{"compound": "tetragonal ZrO2", "system": "+1% uniaxial strain along [110]", "method": "HSE06@PBE", "computed band gap [eV]": 6.00, "experiment": "unstrained ZrO2 (tetragonal, P42/nmc): band gap = 5.8 eV"}
{"compound": "AlB3N4", "space_group": "P-43m", "method": "PET-OMAD-S (machine-learned potential)", "volume per atom [Å3/atom]": 7.0}
{"compound": "hcp Li", "method": "r²SCAN+D3(BJ)", "volume per atom [Å3/atom]": 20.2, "experiment": "volume = 21.34 Å³/atom (78 K, diffraction)"}
{"compound": "CoAgAl3", "space_group": "P3m1", "method": "PBE", "N(E) within ~0.2 eV of E_F [states/eV per atom]": 0.265}
{"compound": "ScCl3", "space_group": "Pm-3m", "method": "MACE-MPA-0 (machine-learned potential)", "volume per atom [Å3/atom]": 31.5, "experiment": "ScCl3 (R-3): volume = 26.11 Å³/atom (293 K, diffraction)"}
{"compound": "CsRb3Pd2C4", "space_group": "Cm", "method": "PBE", "remark": "doubtful", "hole eff. mass (directional harmonic avg.) [m_e]": 0.541}
{"compound": "cubic BAs", "system": "+0.8% biaxial strain in the (111) plane", "method": "MS2", "volume per atom [Å3/atom]": 13.8, "experiment": "unstrained BAs (F-43m): volume = 13.63 Å³/atom (diffraction)"}
{"compound": "B2 CsBr", "system": "at 8 GPa", "method": "PBE0", "computed direct band gap [eV]": 6.041, "experiment": "CsBr (Pm-3m) at ambient pressure: band gap = 7.3 eV"}
{"compound": "tetragonal PbTiO3", "system": "+0.8% biaxial strain in the (001) plane", "method": "PBE", "computed direct band gap [eV]": 2.166}
{"compound": "CaF2-type CoSi2", "system": "at 15 GPa", "method": "PBEsol", "a [angstrom]": 5.196, "volumetric mass density [g/cc]": 5.451, "mean NN distance [angstrom]": 2.250, "minimum distance from Si to its nearest neighbors [angstrom]": 2.250, "maximum distance from Si to its first-shell neighbors [angstrom]": 2.250, "(V − V_0)/V_0 [%]": -6.439, "experiment": "CoSi2 (CaF2 type, Fm-3m) at ambient pressure: a = 5.363 Å; CoSi2 (Fm-3m) at ambient pressure: density = 4.96 g/cm³ (X-ray)"}
{"compound": "BeMoO4", "space_group": "F-43m", "method": "LDA", "conduction-band effective mass [m_e]": 3.47}
{"compound": "otavite (CdCO3)", "space_group": "R-3c", "method": "PBE0@PBE", "computed direct band gap [eV]": 6.311}
{"compound": "Hf3ZrN4", "space_group": "Pm-3m", "method": "PBEsol", "wavenumber of the lowest-lying optical phonon at the Brillouin zone centre (negative if imaginary) [cm⁻¹]": 146.4, "λ_ep": 0.689, "electronic mean free path ℓ at room temperature [nm]": 6.151}
{"compound": "MoW2", "space_group": "I4/mmm", "system": "on the lattice of NbW2", "method": "PBEsol", "N(E) within ~0.2 eV of E_F [states/eV per atom]": 0.519, "average v_F [10⁵ m/s]": 7.051, "shear modulus (VRH average) [GPa]": 129.2, "Young's modulus (Voigt–Reuss–Hill average) [GPa]": 333.0, "C11 [GPa]": 463.7, "C12 [GPa]": 164.9}
{"compound": "InAl3P4", "space_group": "P-43m", "method": "PET-OMat-S (machine-learned potential)", "volume per atom [Å3/atom]": 22.1}
{"compound": "3R-AgInO2", "system": "+3% biaxial strain in the (0001) plane", "method": "PBEsol", "K_0 [GPa]": 107}
{"compound": "ZrSc3Ru4", "space_group": "Im-3m", "method": "WC", "remark": "doubtful: it includes the strain energy of another functional's geometry", "formation energy referenced to the Pm-3m phases of ZrRu and ScRu [meV per atom]": -36.09}
{"compound": "MgZn3O4", "space_group": "P-43m", "method": "SevenNet-l3i5 (machine-learned potential)", "formation energy [eV atom⁻¹]": -1.73}
{"compound": "rock-salt CaO", "space_group": "Fm-3m", "system": "at 15 GPa", "method": "PBE+D3(BJ)", "computed direct band gap [eV]": 3.908, "experiment": "CaO (NaCl type, Fm-3m) at ambient pressure: smallest direct gap = 6.88 eV (single crystal, 2 K, direct gap at X point)"}
{"compound": "ZnTe", "space_group": "F-43m", "system": "+3% uniaxial strain along [111]", "method": "GLLB-SC", "conduction-band effective mass [m_e]": 0.10, "experiment": "unstrained ZnTe (F-43m): electron mass = 0.13 m_e"}
{"compound": "TiMoN2", "space_group": "P-6m2", "method": "PBEsol", "remark": "doubtful", "ρ(300 K) [μΩ-cm]": 42.7}
{"compound": "ilmenite-type MgGeO3", "space_group": "R-3", "method": "PBEsol", "remark": "without LO-TO splitting", "ω_max(Γ) [cm⁻¹]": 686, "experiment": "highest zone-centre phonon = 722 cm⁻¹ (powder, Raman and infrared spectroscopy)"}
{"compound": "AlBN2", "space_group": "P3m1", "system": "+2.4% biaxial strain in the (10-10) plane", "method": "PBEsol", "K_0 [GPa]": 217}
{"compound": "half-Heusler LiCdN", "space_group": "F-43m", "method": "PET-OMAD-S (machine-learned potential)", "remark": "without LO-TO splitting", "ω_max(Γ) [cm⁻¹]": 334}